Simulation summary

L12 LaPd3 (Pm-3m)
functional: r2SCAN meta-GGA
volume: 18.5 Å³/atom
lab value: volume 18.98 Å³/atom (diffraction)

TiSi2C3 (I-4m2), +2% biaxial strain in the (001) plane
functional: HSEsol
calculated band gap: 1.66 eV

zinc monoxide
functional: PBE+D3
volume: 12.3 Å³/atom
lab value: volume 11.90 Å³/atom (298 K, diffraction)

GaB2N2P (P3m1)
functional: r2SCAN meta-GGA
formation energy: -0.47 eV/atom

ordered ScAs0.75P0.25 (Pm-3m)
functional: DFT (PBEsol)
transverse speed of sound in a polycrystal: 3.567 km/s
elastic Debye temperature: 438.5 K

InBP2 (R3m)
functional: PET-OMAD-S (machine-learned potential)
bulk modulus: 88 GPa

Na4BrF3 (Pm-3m)
functional: HSE06@PBE
calculated band gap: 6.88 eV

RhRu3 (P-6m2)
functional: DFT (PBEsol)
density of states within about 0.2 eV of the Fermi level: 0.815 states/eV per atom
mean Fermi velocity: 5.544 10⁵ m/s
shear modulus (Hill average): 186.1 GPa
Young's modulus (Hill average): 470.6 GPa
elastic constant C11: 595.6 GPa
elastic constant C12: 202.9 GPa

Al2Mo3Ti3 (R32)
functional: DFT (PBEsol)
remark: doubtful
resistivity from phonons at 300 K (in the basal plane): 213.6 μΩ cm
resistivity from phonons at 300 K (along c): 187.1 μΩ cm
electron-phonon coupling constant λ: 1.125
electrons' mean free path at 300 K: 0.950 nm

InBPSb (R3m), -1.5% biaxial strain in the (0001) plane
functional: optB88-vdW
calculated band gap: 0.49 eV

cubic trivanadium silicide
functional: DFT (PBEsol)
volume: 12.6 Å³/atom
lab value: volume 13.03 Å³/atom (diffraction)

GeSi3 (P3m1)
functional: WC
remark: doubtful
mean electron effective mass: 0.26 m_e

iridium
functional: optB86b-vdW
density of states within about 0.2 eV of the Fermi level: 0.938 states/eV per atom
mean Fermi velocity: 7.775 10⁵ m/s
Drude plasma energy (mean over directions): 10.44 eV
resistivity times mean free path, ρλ (mean over directions): 3.747 10⁻¹⁶ Ω m²
lab value: Ir (Fm-3m): product of resistivity and mean free path 3.8 10⁻¹⁶ Ω m² (film, 295 K, by Fuchs' model, Fuchs-Sondheimer fit of resistivity against thickness)

Zr2MoC2N (P3m1)
functional: DFT (PBEsol)
lowest optical phonon at the zone centre (negative if imaginary): 122.6 cm⁻¹

cubic strontium dichloride
functional: PET-OMat-S (machine-learned potential)
volume: 29.1 Å³/atom
lab value: volume 28.23 Å³/atom (diffraction)

zinc blende ZnS (F-43m)
functional: Stillinger-Weber (force field)
volume: 19.7 Å³/atom
lab value: volume 20.51 Å³/atom (diffraction)